Calculated properties

With DFT (PBE), we obtain for Li2OsFeN6 [R-3] (at 8 GPa) a density of states N(E) averaged over approximately EF ± 0.2 eV of 0.569 states/eV per atom, a degree of spin polarisation around EF of 26.66 % and a largest atomic spin magnetic moment of 0.792 Bohr magnetons.
With PET-MAD-S 1.6 (machine-learned potential), we obtain for Zn2Hg4S3Te3 [P3m1] a softest optical mode frequency at q = 0 (negative if unstable) of 15.08 1/cm.
Calculations on RuCo [R-3m] with DFT (PBEsol) (remark: not the ground state) yield a volume of 11.8 A^3/atom.
With r2SCAN+D3(BJ), we obtain for HfPtSe2Te2 [P2/m] (under 4 GPa pressure) a volume of 24.0 A^3/atom.
With DFT (LDA), we obtain for ordered Mg0.5Zn0.5O [P3m1] (remark: doubtful: it includes the strain energy of another functional's geometry) a heat of formation of -2.36 eV/atom.
With DFT (r2SCAN), we obtain for Fe3Co3Ni2 [Pmmm] a magnetic moment of 1.84 μB per atom.
Calculations on cubic perovskite lead(II) zirconate with GLLB-SC yield a CBM effective mass of 0.34 m₀.
Calculations on WNbCSi [R3m] (+3.6% biaxial strain in the (0001) plane) with MACE-MPA-0 (machine-learned potential) yield a volume of 13.8 A^3/atom.
Calculations on K2AgBi [Cmcm] (ε_[100] = +1.5%, uniaxial) with WC yield a computed E_gap of 0.69 eV.
Calculations on MnFe2 [C2/m] (ε_[100] = -2.25%, uniaxial) with DFT (PBEsol) (remark: doubtful) yield a magnetic moment of 0.00 μB per atom.
Calculations on orthorhombic KCNS with DFT (PBEsol) yield a heat of formation of -0.43 eV/atom. In the lab, KCNS (Pbcm) shows a formation enthalpy of -48.62 kcal/mol (298 K).
With DFT (PBE), we obtain for MnFePtNi [Pmmm] a density of states N(E) averaged over approximately EF ± 0.2 eV of 1.078 states/eV per atom, a mean Fermi speed of 2.930 10⁵ m/s, a degree of spin polarisation around EF of -42.05 % and a largest atomic spin magnetic moment of 3.235 Bohr magnetons.
Calculations on open-framework elemental silicon (Si24) [Cmcm] (-2.25% (001) biaxial strain) with DFT (LDA) yield a volume of 20.4 A^3/atom. As measured, unstrained Si (Fd-3m) has a volume of 20.02 Å³/atom (298 K, diffraction).
With r2SCAN+D3(BJ), we obtain for SC16 aluminium arsenide a volume of 20.8 A^3/atom. In experiments on AlAs (F-43m), the volume is 22.67 Å³/atom (diffraction).
Calculations on CuCd4As3 [P-6m2] with MACE-MPA-0 (machine-learned potential) (remark: doubtful: it relaxed to a cell whose proportions differ from the given one's by over 8%) yield a softest optical mode frequency at q = 0 (negative if unstable) of -26.56 1/cm.
Calculations on ordered Cd0.5Hg0.5Se [R3m] with PET-OMat-S (machine-learned potential) yield a volume of 30.4 A^3/atom.